First-principles data

## zinc-blende HgTe
PBE+D3 results
remark: doubtful
G$_{H}$: 13.61 GPa
VRH-averaged elastic modulus E: 37.31 GPa
single-crystal elastic constant C44: 20.06 GPa
polycrystalline transverse sound velocity: 1.343 km/s
θ$_{D}$ from the mean sound velocity: 136.4 K
observed: shear modulus = 14.7 GPa, Young's modulus = 39.4 GPa (290 K, Hill average from single-crystal stiffnesses), C44 = 20.4 GPa (single crystal, 290 K), Debye temperature = 147 K

## Pb4AlRuTa2O12 (I4/mmm)
MACE-MPA-0 (machine-learned potential) results
G$_{H}$: 74.39 GPa
VRH-averaged elastic modulus E: 194.7 GPa
single-crystal elastic constant C11: 275.0 GPa
single-crystal elastic constant C12: 136.8 GPa
single-crystal elastic constant C13: 116.0 GPa
single-crystal elastic constant C33: 245.0 GPa

## ordered Ba<sub>0.5</sub>Sr<sub>0.5</sub>HfO<sub>3</sub> (Fm-3m)
PBEsol results
G$_{H}$: 108.5 GPa
VRH-averaged elastic modulus E: 269.9 GPa
single-crystal elastic constant C11: 363.9 GPa
single-crystal elastic constant C12: 81.20 GPa
single-crystal elastic constant C44: 90.81 GPa

## Cu2InScO4 (P2/m)
LDA results
G$_{H}$: 40.04 GPa
VRH-averaged elastic modulus E: 110.4 GPa
Poisson's ratio ν$_{H}$ in the Hill approximation: 0.379
polycrystalline longitudinal sound velocity: 6.008 km/s
polycrystalline transverse sound velocity: 2.653 km/s

## Mn$_{3}$Fe$_{3}$Sn$_{2}$ (P$\bar{6}$m2)
SevenNet-l3i5 (machine-learned potential) results
G$_{H}$: 54.53 GPa
VRH-averaged elastic modulus E: 147.1 GPa
single-crystal elastic constant C11: 226.6 GPa
single-crystal elastic constant C12: 131.9 GPa
single-crystal elastic constant C13: 113.2 GPa
single-crystal elastic constant C33: 291.0 GPa

## SrPbSn2O6 (P4/mmm)
r2SCAN results
G$_{H}$: 97.18 GPa
VRH-averaged elastic modulus E: 244.6 GPa
single-crystal elastic constant C11: 313.3 GPa
single-crystal elastic constant C12: 96.56 GPa
single-crystal elastic constant C13: 96.50 GPa

## LiBiO$_{3}$ (R$\bar{3}$c)
PBEsol results
G$_{H}$: 64.96 GPa
VRH-averaged elastic modulus E: 164.2 GPa
single-crystal elastic constant C11: 206.3 GPa
single-crystal elastic constant C12: 74.80 GPa
single-crystal elastic constant C13: 79.05 GPa

## PdIr$_{3}$SiGe$_{3}$ (Pm)
MACE-MPA-0 (machine-learned potential) results
G$_{H}$: 67.71 GPa
VRH-averaged elastic modulus E: 178.5 GPa
Poisson's ratio ν$_{H}$ in the Hill approximation: 0.319
polycrystalline longitudinal sound velocity: 4.550 km/s
polycrystalline transverse sound velocity: 2.348 km/s
θ$_{D}$ from the mean sound velocity: 312.6 K

## zinc-blende GaN
rVV10 results
G$_{H}$: 99.52 GPa
VRH-averaged elastic modulus E: 248.4 GPa
observed: GaN (F-43m): Young's modulus = 293 GPa (film, Berkovich nanoindentation); GaN (P63mc): shear modulus = 123 GPa (isotropic average of measured elastic constants)

## CdZnSSe (P3m1)
PBEsol results
G$_{H}$: 21.70 GPa
VRH-averaged elastic modulus E: 58.37 GPa
single-crystal elastic constant C11: 92.47 GPa
single-crystal elastic constant C12: 50.06 GPa
single-crystal elastic constant C13: 42.50 GPa

## GeSSe (P3m1)
MACE-MPA-0+D3(BJ) (machine-learned potential) results
G$_{H}$: 18.82 GPa
VRH-averaged elastic modulus E: 49.36 GPa
single-crystal elastic constant C11: 127.4 GPa
single-crystal elastic constant C12: 53.94 GPa
single-crystal elastic constant C13: 13.73 GPa
single-crystal elastic constant C33: 44.82 GPa

## Cu (Fm$\bar{3}$m)
SevenNet-0 (machine-learned potential) results
G$_{H}$: 37.85 GPa
VRH-averaged elastic modulus E: 104.4 GPa
single-crystal elastic constant C11: 175.8 GPa
single-crystal elastic constant C12: 126.6 GPa
single-crystal elastic constant C44: 50.50 GPa
Poisson's ratio ν$_{H}$ in the Hill approximation: 0.378
observed: shear modulus = 44.1 GPa (polycrystal, 298 K, annealed), Young's modulus = 124 GPa (fcc), C11 = 168 GPa (single crystal, 300 K), C12 = 121.4 GPa (fcc), C44 = 75 GPa (single crystal, 300 K), Poisson's ratio = 0.33 (polycrystal, cast)

## ordered AlSe$_{0.5}$S$_{0.5}$ (P6$_{3}$mc)
PET-MAD-S 1.6+D3(BJ) (machine-learned potential) results
G$_{H}$: 19.10 GPa
VRH-averaged elastic modulus E: 48.16 GPa
single-crystal elastic constant C11: 108.8 GPa
single-crystal elastic constant C12: 30.71 GPa
single-crystal elastic constant C13: 10.60 GPa
single-crystal elastic constant C33: 34.44 GPa

## SiC (R$\bar{3}$m)
PBEsol results
G$_{H}$: 159.7 GPa
VRH-averaged elastic modulus E: 377.9 GPa
single-crystal elastic constant C11: 466.1 GPa
single-crystal elastic constant C12: 80.32 GPa
single-crystal elastic constant C13: 49.00 GPa
observed: SiC (phase not stated): shear modulus = 168 GPa (298 K); SiC (α, P63mc): Young's modulus = 466 GPa (ceramic, sintered, Hexoloy)

## Sc$_{2}$V$_{2}$CoCu (P4/mmm)
PET-OMat-S (machine-learned potential) results
G$_{H}$: 41.03 GPa
VRH-averaged elastic modulus E: 108.9 GPa
single-crystal elastic constant C11: 142.3 GPa
single-crystal elastic constant C12: 70.52 GPa
single-crystal elastic constant C13: 93.39 GPa
single-crystal elastic constant C33: 151.0 GPa

## Cd6As3Sb (R-3m)
MACE-MPA-0 (machine-learned potential) results
G$_{H}$: 9.18 GPa
VRH-averaged elastic modulus E: 25.62 GPa
single-crystal elastic constant C11: 62.27 GPa
single-crystal elastic constant C12: 39.20 GPa
single-crystal elastic constant C13: 31.78 GPa
single-crystal elastic constant C33: 45.35 GPa

## Li$_{3}$As (P6$_{3}$/mmc), with the lattice vectors of Li$_{3}$Sb
PBEsol results
G$_{H}$: 16.88 GPa
VRH-averaged elastic modulus E: 36.93 GPa
single-crystal elastic constant C11: 39.47 GPa
single-crystal elastic constant C12: 8.56 GPa
single-crystal elastic constant C13: -2.75 GPa

## Fe$_{9}$AuSn$_{2}$ (Cmmm)
MACE-MPA-0 (machine-learned potential) results
G$_{H}$: 60.06 GPa
VRH-averaged elastic modulus E: 158.7 GPa

## wurtzite CdSe (P63mc)
PET-OMat-S (machine-learned potential) results
G$_{H}$: 15.83 GPa
VRH-averaged elastic modulus E: 42.53 GPa
single-crystal elastic constant C11: 67.70 GPa
single-crystal elastic constant C12: 37.60 GPa
single-crystal elastic constant C13: 30.32 GPa
single-crystal elastic constant C33: 74.54 GPa
observed: shear modulus = 15.3 GPa, Young's modulus = 50 GPa, C11 = 74.6 GPa, C12 = 45.16 GPa (hexagonal, single crystal, 298 K), C13 = 39.26 GPa (wurtzite, single crystal, 298 K, adiabatic), C33 = 83.6 GPa (single crystal, 298 K)

## Au5Ni3Sn8 (P-3m1)
PET-OMat-S (machine-learned potential) results
G$_{H}$: 27.41 GPa
VRH-averaged elastic modulus E: 74.07 GPa
single-crystal elastic constant C11: 106.5 GPa
single-crystal elastic constant C12: 69.79 GPa
single-crystal elastic constant C13: 62.58 GPa
single-crystal elastic constant C33: 150.5 GPa

## GaAlAsSb (P3m1)
PET-MAD-S 1.6 (machine-learned potential) results
G$_{H}$: 32.47 GPa
VRH-averaged elastic modulus E: 81.68 GPa
single-crystal elastic constant C11: 99.46 GPa
single-crystal elastic constant C12: 36.16 GPa
single-crystal elastic constant C13: 27.17 GPa
single-crystal elastic constant C33: 127.1 GPa

## Li2BiNbO6 (R-3)
MACE-MPA-0+D3(BJ) (machine-learned potential) results
G$_{H}$: 69.18 GPa
VRH-averaged elastic modulus E: 175.6 GPa
single-crystal elastic constant C11: 219.3 GPa
single-crystal elastic constant C12: 69.94 GPa
single-crystal elastic constant C13: 91.08 GPa
single-crystal elastic constant C33: 196.7 GPa

## L10 NiZn (P4/mmm)
PET-OMAD-S (machine-learned potential) results
G$_{H}$: 74.57 GPa
VRH-averaged elastic modulus E: 193.8 GPa
single-crystal elastic constant C11: 252.7 GPa
single-crystal elastic constant C12: 95.46 GPa
single-crystal elastic constant C13: 137.9 GPa
single-crystal elastic constant C33: 199.4 GPa

## NbNiCu2 (F-43m)
PET-OMat-S (machine-learned potential) results
G$_{H}$: 25.97 GPa
VRH-averaged elastic modulus E: 74.11 GPa
single-crystal elastic constant C11: 246.9 GPa
single-crystal elastic constant C12: 93.62 GPa
single-crystal elastic constant C13: 168.0 GPa
single-crystal elastic constant C33: 173.0 GPa